{"formula": "CdSb (cadmium antimonide)", "sg": "Pbca", "xc": "optB88-vdW", "average volume per atom [Å³/atom]": 30.0, "experiment": "volume 28.46 Å³/atom (diffraction)"}
{"formula": "chalcopyrite lithium gallium telluride", "xc": "DFT (PBEsol)", "formation enthalpy [eV atom⁻¹]": -0.57}
{"formula": "AuSe", "sg": "C2/m", "xc": "AM05", "formation enthalpy [eV atom⁻¹]": -0.06, "experiment": "formation enthalpy -0.0409 eV/atom (monoclinic, 298 K)"}
{"formula": "Mn5Si3O12", "sg": "Ia-3d", "xc": "revPBE", "spin magnetic moment of Mn [Bohr magnetons]": 4.34}
{"formula": "BiBa6B3S12", "sg": "P21/c", "xc": "revPBE+D3", "average volume per atom [Å³/atom]": 24.8, "experiment": "volume 25.68 Å³/atom (293 K, diffraction)"}
{"formula": "Sn2SrSe4", "sg": "Fdd2", "xc": "r2SCAN0", "remark": "it relaxed far from the starting structure", "theoretical E_g (direct) [eV]": 2.94}
{"formula": "orthorhombic germanium selenide", "xc": "revPBE", "remark": "it relaxed far from the starting structure", "ε(0)": 11.0}
{"formula": "NiCeC2", "sg": "Amm2", "xc": "r2SCAN+D3", "bulk elastic modulus [GPa]": 145}
{"formula": "rhombohedral Bi2Se3", "sg": "R-3m", "xc": "LAK", "longitudinal sound velocity [km s⁻¹]": 2.66, "transverse elastic wave velocity [km s⁻¹]": 1.53, "θ_Debye [K]": 151, "experiment": "Debye temperature 180 K"}
{"formula": "α-CsCl", "sg": "Pm-3m", "xc": "HSE06 hybrid DFT", "ε_inf": 2.63, "experiment": "electronic permittivity 2.6 (table mostly at 300 K)"}
{"formula": "pyrite-type manganese diselenide", "sg": "Pa-3", "xc": "BEEF-vdW", "spin magnetic moment of Mn [Bohr magnetons]": 4.24, "experiment": "ordered moment 5 μB (pyrite, for Mn)"}
{"formula": "C15 Ir2La", "xc": "DFT (PBEsol)", "formation enthalpy [eV atom⁻¹]": -0.69}
{"formula": "AuNb3", "sg": "Pm-3n", "xc": "MS2", "average volume per atom [Å³/atom]": 17.5, "experiment": "volume 17.66 Å³/atom (diffraction)"}
{"formula": "Ni2MnIn", "sg": "Fm-3m", "xc": "HSEsol", "formation enthalpy [eV atom⁻¹]": -0.33, "experiment": "formation enthalpy -98 kJ/mol (give or take 0.021, by direct reaction calorimetry)"}
{"formula": "Mg2Cu", "sg": "Fddd", "xc": "RPBE", "average volume per atom [Å³/atom]": 18.9, "experiment": "volume 18.22 Å³/atom (diffraction)"}
{"formula": "L21 MnRu2Ge", "xc": "vdW-DF2", "lattice constant a [Å]": 6.154, "experiment": "a = 5.985 Å (L21, 298 K)"}
{"formula": "witherite (barium carbonate)", "sg": "Pnma", "xc": "DFT (PBEsol)", "formation enthalpy [eV atom⁻¹]": -2.36, "experiment": "formation enthalpy -1213 kJ/mol (witherite, 298 K)"}
{"formula": "NaCl-type ytterbium monosulfide", "xc": "r2SCAN, at 300 K with vibrations", "average volume per atom [Å³/atom]": 21.8, "experiment": "volume 22.87 Å³/atom (diffraction)"}
{"formula": "LaB6 (lanthanum hexaboride)", "sg": "Pm-3m", "xc": "HSE06 hybrid DFT", "lattice constant a [Å]": 4.140, "experiment": "a = 4.16 Å (CaB6 type (D21))"}
{"formula": "Al2Ca3Si3O12", "sg": "Ia-3d", "xc": "DFT (PBEsol)", "shear modulus (isotropic average) [GPa]": 101, "isotropic modulus of elasticity E [GPa]": 252, "Poisson coefficient ν in the isotropic approximation": 0.242, "elastic stiffness constant C11 [GPa]": 307, "elastic stiffness constant C12 [GPa]": 90.3, "elastic stiffness constant C13 [GPa]": 90.3, "experiment": "shear modulus 104 GPa (garnet, 298 K), Poisson's ratio 0.237 (grossular garnet, 300 K, isotropic average from elastic moduli), C11 321.7 GPa (grossular, garnet, single crystal, 298 K, 99 mol% grossular), C12 91.2 GPa (grossular, garnet, single crystal, 298 K, 99 mol% grossular)"}
{"formula": "BaZnOS (barium zinc oxysulfide)", "sg": "Cmcm", "xc": "rVV10", "formation enthalpy [eV atom⁻¹]": -1.95}
{"formula": "Cs2W3O12Te", "sg": "P63", "xc": "r2SCAN+D3", "formation enthalpy [eV atom⁻¹]": -2.20}
{"formula": "B1 rubidium hydride", "xc": "PBE0", "lattice constant a [Å]": 6.017, "experiment": "a = 6.037 Å (rock salt, X-ray diffraction)"}
{"formula": "rock-salt VN", "sg": "Fm-3m", "xc": "B3LYP", "bulk elastic modulus [GPa]": 248, "experiment": "VN (Fm-3m): bulk modulus 267.7 GPa (film, from elastic constants measured by line-focus acoustic microscopy)"}
{"formula": "CdCs2Ge3Se8", "sg": "P212121", "case": "lattice parameters and atomic positions from r2SCAN+rVV10", "xc": "PBE0", "theoretical E_g (direct) [eV]": 3.11, "experiment": "band gap 2.49 eV (orthorhombic)"}
{"formula": "LiH (lithium hydride)", "sg": "Fm-3m", "xc": "r2SCAN meta-GGA", "atomisation energy per atom [eV atom⁻¹]": 2.43, "experiment": "cohesive energy 467.56 kJ/mol (standard enthalpy of atomisation at 298 K)"}
{"formula": "AgIO3 (silver iodate)", "sg": "Pca21", "xc": "vdW-DF2", "average volume per atom [Å³/atom]": 17.5, "experiment": "volume 15.94 Å³/atom (diffraction)"}
{"formula": "Ti2GaN", "sg": "P63/mmc", "xc": "LAK", "bulk elastic modulus [GPa]": 166, "experiment": "bulk modulus 189 GPa (powder, synchrotron XRD in a diamond anvil cell to 50 GPa)"}
{"formula": "LiNO3 (lithium nitrate)", "sg": "R-3c", "xc": "HSE06 hybrid DFT", "theoretical E_g (direct) [eV]": 5.65}
{"formula": "Li2SO4·H2O", "sg": "P21", "xc": "RPBE", "formation enthalpy [eV atom⁻¹]": -1.51, "experiment": "formation enthalpy -1736 kJ/mol for Li2H2SO5, or -1.799 eV/atom (298.15 K, National Bureau of Standards evaluation of thermochemical measurements)"}
{"formula": "hexagonal lanthanum oxysulfide", "sg": "P-3m1", "xc": "r2SCAN+D3", "lattice constant a [Å]": 4.045, "c [Å]": 6.935, "experiment": "a = 4.04, c = 6.89 Å (Ce2O2S type)"}
{"formula": "CuSO4", "sg": "Pnma", "xc": "r2SCAN meta-GGA", "remark": "in its own antiferromagnetic order", "magnetic moment [μB/atom]": 0.00}